We ran MACE-MPA-0 (machine-learned potential) on InGaNSb (R3m) ((0001) in-plane biaxial strain of +1%) and found that its average volume per atom is 23 Å³ per atom. We ran PBE+U on Li4Co3WO8 (R-3m) and found that its average volume per atom is 10 Å³ per atom. When scandium yttrium nitride (Sc5Y2N7) (R-3m) is calculated with DFT-PBE, the average volume per atom is 12 Å³ per atom. When rock-salt NaBr (Fm-3m) is calculated with SevenNet-0 (machine-learned potential), the average volume per atom is 27 Å³ per atom. When NaBr (Fm-3m) is measured, the volume is 26.64 Å³/atom (diffraction). When LuNbO4 (P-4m2) is calculated with AM05, the average volume per atom is 11 Å³ per atom. When ZrW3Si4 (Pmm2) is calculated with DFT-PBEsol, the average volume per atom is 15 Å³ per atom. We ran Stillinger-Weber (force field) on Hg3S2Se (Cc) and found that its average volume per atom is 26 Å³ per atom. We ran PET-OMat-S (machine-learned potential) on magnesium silver telluride (Mg3Ag2Te4) (P-43m) and found that its average volume per atom is 32 Å³ per atom. We ran DFT-PBE on SiSn (R3m) (-1% biaxial strain in the (0001) plane) and found that its average volume per atom is 28 Å³ per atom. We ran DFT-PBEsol on lead aluminum niobium oxide (Pb2AlNbO6) (Pmm2) and found that its average volume per atom is 12 Å³ per atom. When CsO (Immm) is calculated with vdW-DF-C09, the average volume per atom is 24 Å³ per atom. Measurements on it find a volume of 26.11 Å³/atom (diffraction). We ran DFT-PBEsol on lead tin titanium sulfide (Pb2SnTiS6) (Amm2) and found that its average volume per atom is 27 Å³ per atom. We ran PET-OMat-S (machine-learned potential) on lead tin sulfide (Pb4SnS5) (R-3m) and found that its average volume per atom is 27 Å³ per atom. When ScSi2TaO8 (I-4m2) (uniaxially strained by +2% along [001]) is calculated with DFT-PBE, the average volume per atom is 11 Å³ per atom. We ran PET-OMat-S (machine-learned potential) on silver copper chloride (AgCuCl2) (P3m1) and found that its average volume per atom is 23 Å³ per atom. When SiGe (Pmma) (uniaxially strained by +3.6% along [001]) is calculated with DFT-PBEsol, the average volume per atom is 22 Å³ per atom. When W2CoPt (Pmm2) is calculated with DFT (LDA), the average volume per atom is 14 Å³ per atom. We ran DFT (r2SCAN) on tantalum tungsten nitride (TaWN2) (Cm) ((001) in-plane biaxial strain of -1.6%) and found that its average volume per atom is 12 Å³ per atom. We ran DFT-PBE on GeC (Pm) (uniaxially strained by +1% along [100]) and found that its average volume per atom is 13 Å³ per atom. We ran DFT-PBE on vanadium hafnium silicide (VHfSi2) (Pmmm) and found that its average volume per atom is 15 Å³ per atom. When B2NP (P-6m2) is calculated with GFN1-xTB (tight binding) (remark: doubtful: it relaxed to a cell whose proportions differ from the given one's by over 8%), the average volume per atom is 12 Å³ per atom. When Hf3ZrC3P (Pmmm) is calculated with DFT (r2SCAN), the average volume per atom is 14 Å³ per atom. When GaBNP (P-6m2) ((0001) in-plane biaxial strain of -0.5%) is calculated with PBE+D3(BJ), the average volume per atom is 15 Å³ per atom. When tin oxide (SnO2) (C2) ((001) in-plane biaxial strain of -1%) is calculated with rigid-ion Morse (force field), the average volume per atom is 32 Å³ per atom. Measurements on unstrained SnO2 (P42/mnm) find a volume of 11.97 Å³/atom (diffraction). We ran PBE+D3(BJ) on Mg2AsI (R3m) ((0001) in-plane biaxial strain of -1.5%) and found that its average volume per atom is 30 Å³ per atom. We ran DFT-PBEsol on α-quartz GeO2 and found that its average volume per atom is 14 Å³ per atom. Measurements on GeO2 (P3221) find a volume of 13.54 Å³/atom (298 K, diffraction). We ran PET-MAD-S 1.6 (machine-learned potential) on TiSn2N4 (I-42d) and found that its average volume per atom is 14 Å³ per atom. When phenacite-type Ge3N4 is calculated with r2SCAN+rVV10, the average volume per atom is 12 Å³ per atom. When MnFe2 (C2/m) (+0.75% biaxial strain in the (001) plane) is calculated with PET-OMat-S (machine-learned potential), the average volume per atom is 11 Å³ per atom. We ran DFT-PBEsol on strontium zinc germanide (SrZn2Ge2) (I4/mmm) (uniaxially strained by -1% along [100]) and found that its average volume per atom is 20 Å³ per atom. We ran GFN1-xTB (tight binding) on tetragonal PtS ((001) in-plane biaxial strain of +0.75%) (remark: doubtful: it relaxed to a cell whose proportions differ from the given one's by over 8%) and found that its average volume per atom is 19 Å³ per atom. In experiments on unstrained PtS (P42/mmc), the volume is 18.36 Å³/atom (diffraction). When the Pd-Au-Al compound PdAuAl4 (R-3m) is calculated with DFT-PBE, the average volume per atom is 18 Å³ per atom.